Computed values

[TM] beta-tellurium trioxide, (0001) biaxial strain, ε = -1%: calculated electronic band gap = 1.59 eV [measured: unstrained TeO3 (R-3c): band gap = 3.1 eV (reanalysis of a published diffuse reflectance spectrum)]
[r2SCAN] CuNb5 [Cmmm]: volume = 17.0 Å³/atom
[rVV10] GaInSSe2 [R3m]: lowest zone-centre optic mode frequency (negative when imaginary) = 33.07 cm-1
[PBEsol] As3GePSnZn2 [P1]: S-wave velocity of the polycrystalline material = 2.694 km s⁻¹, θD from the mean sound velocity = 313.9 K
[PET-OMAD-S (machine-learned potential)] AgBaGePdSn [Imm2]: volume = 23.2 Å³/atom
[PBEsol] Cr7Mo [I4/mmm]: volume = 11.7 Å³/atom
[r2SCAN] AgPd [C2/m]: density of states within about 0.2 eV of the Fermi energy = 0.448 states/eV per atom, Fermi velocity averaged over the Fermi surface = 5.275 10⁵ m/s
[rev-vdW-DF2] AuMg3Pt2 [P4/mmm]: density of states within about 0.4 eV of the Fermi energy = 0.259 states/eV per atom
[HSE06+D3(BJ)] Ni2PdPtTe8 [C2/m]: density of states within about 0.4 eV of the Fermi energy = 0.387 states/eV per atom, highest Γ-point phonon frequency of the simulation cell = 236.8 cm-1, E_mix (ref. PtNiTe4 and PdNiTe4, both P2/m) = 0.901 meV atom⁻¹
[PBEsol] AgGaTi6 [P-6m2]: E_f = -0.13 eV per atom
[LDA (VWN)] RaS2 [C2/c], (001) biaxial strain, ε = +1.6%: calculated direct gap Eg,dir = 1.679 eV
[r2SCAN] Bi2HgInP2 [Pm], constrained to the InHgBi2As2 lattice (remark: without LO-TO splitting): highest Γ-point phonon frequency = 218 cm-1
[HSEsol] iridarsenite (iridium diarsenide) [P2_1/c]: calculated electronic band gap = 1.30 eV [measured: optical gap = 1.0 eV (arsenopyrite type, powder, 298 K, approximate value, diffuse reflectance)]
[r2SCAN] Al2FeRh3 [P4/mmm], +3% uniaxial deformation along [100], cell otherwise fixed: lowest zone-centre optic mode frequency (negative when imaginary) = 110.5 cm-1
[PBEsol] AuPd2Zn [I4/mmm]: elastic stiffness constant C13 = 168.2 GPa, elastic stiffness constant C33 = 203.8 GPa, elastic stiffness constant C44 = 79.01 GPa, Drude ħω_p (rms average over x, y and z) = 6.078 eV, ħω_p,ab = 5.546 eV, free-carrier plasma energy in the c direction = 7.023 eV
[HSE06] Ag2PbBr4 [C2/m], +0.75% biaxial strain in the (010) plane: volume = 34.5 Å³/atom